LaFe4P12 [Im-3]
functional: r²SCAN
volume per atom: 14.0 Å3/atom
experimental value: volume 14.13 Å³/atom (diffraction)

monoclinic ordered Sr0.9375Ca0.0625Cu2O2 [C2]
functional: B3LYP
volume per atom: 15.4 Å3/atom

rhombohedral ordered InTe0.5Se0.5 [R3m]
functional: r2SCAN+rVV10
mass per unit volume: 5.56 g cm⁻³
E_hull (compound itself excluded from the hull): 19 meV/atom
cohesion energy: 3.15 eV atom⁻¹

hexagonal strontium monoxide [P6_3/mmc]
functional: r²SCAN
mass per unit volume: 5.03 g cm⁻³
E_hull (compound itself excluded from the hull): 33 meV/atom
cohesion energy: 5.26 eV atom⁻¹
experimental value: SrO (Fm-3m): cohesive energy 5.205 eV per atom; SrO (cubic, Fm-3m): density 5.1 g/cm³ (298 K)

cubic Hf3Ni3Sb4 [I-43d], (3 2 1) face, ISPIN = 1
functional: r²SCAN
remark: perhaps lowered by a distortion
E_surf: 1.39 J/m^2

monoclinic Cd4Ta2O9 [Cc]
functional: r²SCAN
mass per unit volume: 8.32 g cm⁻³
E_hull (compound itself excluded from the hull): 21 meV/atom
cohesion energy: 5.20 eV atom⁻¹

Hf4Ta2TlB8Bi [C2/c]
functional: r²SCAN
mass per unit volume: 11.29 g cm⁻³
E_hull (compound itself excluded from the hull): 78 meV/atom
cohesion energy: 6.73 eV atom⁻¹
density of states at the Fermi level: 0.18 per eV per atom

orthorhombic TmAlO3, (1 2 1) face
functional: r²SCAN
remark: 4f levels left out
ionisation energy: 6.70 eV

tetragonal KPtGa6 [P4/mmm], (1 0 0) face
functional: r²SCAN
E_surf: 0.75 J/m^2

α-PbO [P4/nmm]
functional: HSE06
computed direct gap Eg^dir: 3.21 eV
experimental value: smallest direct gap 2.84 eV (300 K, optical absorption)

rhombohedral MgAl2Se4 [R-3m]
functional: optB86b-vdW
volume per atom: 24.2 Å3/atom

orthorhombic Zr3WRe5 [Cmcm]
functional: r²SCAN
mass per unit volume: 14.60 g cm⁻³
E_hull (compound itself excluded from the hull): -1 meV/atom
cohesion energy: 7.34 eV atom⁻¹
density of states at the Fermi level: 0.87 per eV per atom

tetragonal La3CSb [P4/mbm]
functional: r²SCAN
magnetic moment: 0.00 μ_B/atom

IrB2 [Pmmn], (110) surface
functional: learned potential, on a structure that it relaxed and DFT didn't
ΔE_O* (MLFF energy and relaxation, not DFT-relaxed): -0.39 eV
MLIP adsorption energy of CO at the MLIP-relaxed geometry, without DFT relaxation: -1.26 eV
O adsorption energy minus CO adsorption energy from a machine-learned potential (geometry optimised with that potential, not DFT): 0.87 eV

Zn2SeS [P-4m2]
functional: r²SCAN
B0: 71 GPa

cubic VFeBi [F-43m]
functional: r²SCAN
B0: 71 GPa